First-principles data

Task: estimate the PBE+D2 result for wurtzite BeS (P6_3mc).
Answer: bulk modulus 99 GPa
In the lab, BeS (F-43m) shows a bulk modulus of 105 GPa.

Task: estimate the PBEsol result for Al2As3Ga (P3m1).
Answer: bulk modulus 71 GPa

Task: estimate the PBE result for rock-salt CsCl (Fm-3m).
Answer: bulk modulus 12 GPa
In experiments on CsCl (CsCl structure, Pm-3m), the bulk modulus is 18.27 GPa (298 K, from single-crystal elastic constants).

Q: What does MACE-MPA-0 (machine-learned potential) give for Co3Ni2Si10 (C2/m)?
A: The bulk modulus is 191 GPa.

Task: estimate the PET-MAD-S 1.6 (machine-learned potential) result for AlIMgSe2 (P2/m).
Answer: bulk modulus 34 GPa

Q: What does PBE give for GeSi14Sn (P-42m)?
A: The bulk modulus is 82 GPa.

Task: estimate the Stillinger-Weber (force field) result for Cd6S3SeTe2 (Pmm2).
Answer: bulk modulus 52 GPa

Task: estimate the GFN1-xTB (tight binding) result for MoNbS2Se2 (P-6m2).
Answer: bulk modulus 48 GPa